Computed values

When F6 Li2 Na1 W1 (space group No. 148) is calculated with PBEsol (remark: doubtful: a missing or small moment may come from starting with too little spin, or none), the heat of formation is -2.35 eV/atom.
We ran PBEsol on Fe4Pd3Ni (space group I4/mmm) (-1.6% biaxial strain in the (001) plane) and found that its a is 3.640 Å, its lattice constant c is 14.99 Å, its density is 10.05 g cm⁻³, its average nearest-neighbor distance ⟨dNN⟩ is 2.574 Å, its minimum first-shell distance around Pd is 2.574 Å and its largest Pd–ligand distance in the first coordination shell is 2.650 Å.
We ran PET-OMat-S (machine-learned potential) on Al1 Co1 Li1 Nb1 (space group No. 216) (remark: without LO-TO splitting) and found that its highest optical phonon frequency at Γ is 480 cm⁻¹.
When molybdite (molybdic anhydride) ((010) biaxial strain, ε∥ = +2.4%, ε⊥ = 0) is calculated with r²SCAN+rVV10, the energy relative to the unstrained structure is 4.222 meV/atom and the average in-plane stress (σxx + σyy)/2 (tensile > 0) is 2.523 GPa.
When P2 Sc1 Zr1 (space group No. 74) is calculated with MACE-MPA-0 (machine-learned potential), the shear sound speed (polycrystalline) is 4.306 km/s and the Debye temperature derived from elastic moduli is 536.8 K.
When Zr2PdCu (space group P4/mmm) (-1% uniaxial strain along [110]) is calculated with r2SCAN, the V/N is 17.9 Å³/atom.
When alpha-nitrogen (N) (under 1.5 GPa pressure) is calculated with r²SCAN+D3(BJ) (remark: doubtful: the pseudopotential, basis or grid may have caused an error), the hole conductivity effective mass (directional harmonic mean) is 6.923 m0.
We ran HSE06 on Li2 Mn1 O6 Te1 (space group No. 146) (magnetic moments in a 120° spiral) and found that its magnetic moment per atom is 0.00 Bohr magnetons per atom.
We ran PET-OMat-S (machine-learned potential) on Ca2 Co2 Mg1 (space group No. 71) (lattice fixed to that of Ca2MgRh2) and found that its compression modulus is 33 GPa.
We ran r²SCANh on Pt1 S8 Ti1 Zr2 (space group No. 10) (uniaxial strain ∥ [010]: +2.4%) and found that its calculated bandgap energy is 1.16 eV.
We ran LAK on Ba2 Bi1 O6 Sc1 (space group No. 225) and found that its calculated Eg^dir is 2.326 eV.
We ran PBEsol on Ba1 C2 Co1 O6 (space group No. 166) (antiferromagnetic order between adjacent (10-10) planes) and found that its largest local spin magnetic moment μ_spin is 2.519 Bohr magnetons and its energy relative to the ferromagnetically initialized state is -52.58 meV per Co atom.
When Ca2YRuO6 (space group C2/m) (on the lattice of Ca2ScRuO6) is calculated with HSE06, the calculated bandgap energy is 2.06 eV.
When Al3 As1 P2 (space group No. 15) is calculated with LAK (remark: doubtful: it includes the strain energy of another functional's geometry), the relative energy E_rel (reference: Immm ordering) is 1.698 meV/atom.
When aluminium arsenide (AlAs) is calculated with PBEsol+D3(BJ), the one-third of the trace of the high-frequency dielectric tensor is 9.593, the zero-frequency electronic refractive index (directional average) is 3.097 and the birefringence Δn (ne − no) is 0.000. Experimentally, it has an electronic permittivity of 8.16 and a refractive index of 3.18 (near the band-gap wavelength).
We ran LDA on GaBN2 (space group P3m1) (+1% biaxial strain in the (0001) plane) and found that its hole conductivity effective mass (directional harmonic mean) is 0.720 m0, its energy relative to the unstrained structure is 2.916 meV/atom and its average in-plane stress (σxx + σyy)/2 (tensile > 0) is 5.422 GPa.